Computed values

tetragonal BaCd(N3)4 in I-42m by DD-RSH-CAM with spin-orbit coupling => calculated band gap 7.5 eV
rhombohedral BeSiF6 in R-3 by r2SCAN0 => calculated band gap 12.9 eV
RbNa2SbS4 in I-42m by PBE => calculated band gap 2.2 eV
orthorhombic LiBaBr3 in Pnma by HSEsol => calculated band gap 4.7 eV
tetragonal EuSiF6 in P4_2/mcm by r2SCAN+rVV10 => calculated band gap 1.6 eV
paraelectric tin thiohypodiphosphate by r2SCAN+rVV10 => calculated band gap 2.1 eV
trigonal Li3LaSb2 in P-3m1 by r2SCAN => calculated band gap 0.5 eV
cubic MnNi2Zn in Fm-3m by r2SCAN => calculated band gap 0.0 eV
wurtzite gallium phosphide by r2SCAN => calculated band gap 1.7 eV; vs measured: GaP (P63mc): band gap = 2.19 eV (nanostructure, film, 10 K, photoluminescence excitation)
karrooite (magnesium dititanate) in Cmcm by DD-r2SCANH => calculated band gap 5.2 eV; vs measured: band gap = 3.4 eV (pseudobrookite)
cubic Ar2YInF6 in Fm-3m by HSE06 => calculated band gap 8.1 eV
tetragonal PaNSe in P4/nmm by HSE06 => calculated band gap 0.4 eV